DFT results

tetragonal SrTiO3 in I4/mcm
functional: rigid-ion Morse (force field)
remark: doubtful
volume: 12.1 Å³/atom
measured: volume = 11.84 Å³/atom (diffraction)

InGaAlP3 in Cm, #8
functional: PET-OMAD-S (machine-learned potential)
volume: 21.8 Å³/atom

LaNi4Zn in P-6m2, #187
functional: PBEsol
volume: 14.2 Å³/atom

Na12O4BrClI2 in I4/mmm, #139
functional: PBE
volume: 20.2 Å³/atom

InAl2N2P in P3m1, #156
functional: PBEsol
volume: 15.2 Å³/atom

scheelite strontium tungsten oxide
functional: PET-MAD-S 1.6 (machine-learned potential)
volume: 14.6 Å³/atom

Cd5S3Se2 in I-4m2, #119
functional: r2SCAN
volume: 26.8 Å³/atom

scandium orthoaluminate in C2/m, #12
functional: PBE
volume: 11.5 Å³/atom
measured: ScAlO3 (Pnma): volume = 9.30 Å³/atom (283 K, diffraction)